First-principles data

Task: estimate the r2SCAN meta-GGA result for gadolinium aluminum garnet (Gd3Al5O12).
Answer: mean atomic volume 11.1 A^3/atom

Task: estimate the r2SCAN meta-GGA result for SrHg2In(110) surface [No. 225] (remark: on (110), C next to Sr, O to In and Sr).
Answer: r²SCAN barrier height Eb for dissociative chemisorption of gaseous CO2 0.87 eV, r2SCAN E_act for CO2_ads dissociation 1.63 eV, transition-state energy ETS for dissociative adsorption of CO2 (r²SCAN) 0.87 eV and final-state energy for CO2 dissociation onto adjacent sites (r2SCAN) 0.44 eV

Q: What does HSEsol give for Mg8InTe6Se3 [P1]?
A: The calculated band gap is 0.92 eV.

Q: What does r²SCAN+rVV10 give for BaZnSi3P4(10-1) surface [No. 11]?
A: The IE (semilocal DFT) is 4.33 eV and the electron affinity (semilocal DFT) is 3.50 eV.

Task: estimate the HSE06 hybrid DFT result for Sr3SiO [No. 185].
Answer: calculated band gap 1.47 eV
Experimentally, Sr3SiO (Pnma) has an optical gap of 0.84 eV (from a Tauc plot for a direct gap, at room temperature, by diffuse reflectance, on a pressed powder).

Q: What does r2SCAN meta-GGA give for Ga7TcSi8O28 [P1] (remark: the magnetic order is undecided)?
A: The energy advantage of parallel spin alignment over the best alternative arrangement is 0.0 meV per magnetic atom.

Task: estimate the r²SCAN+rVV10 result for Zr15Ag2Hg2Sb [No. 166].
Answer: K0 109 GPa

Q: What does HSE06 hybrid DFT give for Ba8Hf8O23(O2) [No. 47]?
A: The calculated minimum direct band gap is 5.10 eV and the calculated electronic band gap Eg with SOC included is 4.86 eV.

Task: estimate the r²SCAN, with faces that a learned potential relaxed and DFT didn't result for B2 TiRu.
Answer: formation energy of a 5 nm nanoparticle from MLIP-relaxed slabs (no DFT relaxation) -0.473 eV/atom

Q: What does r²SCAN+rVV10 give for Sr5Nb2O10 [No. 7]?
A: The K0 is 102 GPa.

Task: estimate the r2SCAN meta-GGA result for Zr32O9N27 [No. 166].
Answer: crystal density 6.89 g/cm³, cohesion energy 7.18 eV/atom and density of states at the Fermi level 0.158 per eV per atom

Task: estimate the HSE06 hybrid DFT result for Ca2GaAlO5 [Pnma].
Answer: net magnetization 0.00 μ_B/atom

Q: What does r2SCAN meta-GGA give for LuTi4C2O4 [P2/m]?
A: The modulus of rigidity is 128 GPa and the elastic modulus is 312 GPa.

Q: What does r²SCAN+rVV10 give for the (121) surface of InAsS4 [I-4]?
A: The surface energy per unit area is 0.37 J/m^2.

Task: estimate the r2SCAN meta-GGA result for Co4PtB3 [No. 140].
Answer: K0 238 GPa

Task: estimate the r²SCAN+rVV10 result for RuCd7As16 [I222].
Answer: crystal density 5.96 g/cm³, formation energy ΔEcp relative to the most competing phases 133 meV/atom and cohesion energy 2.75 eV/atom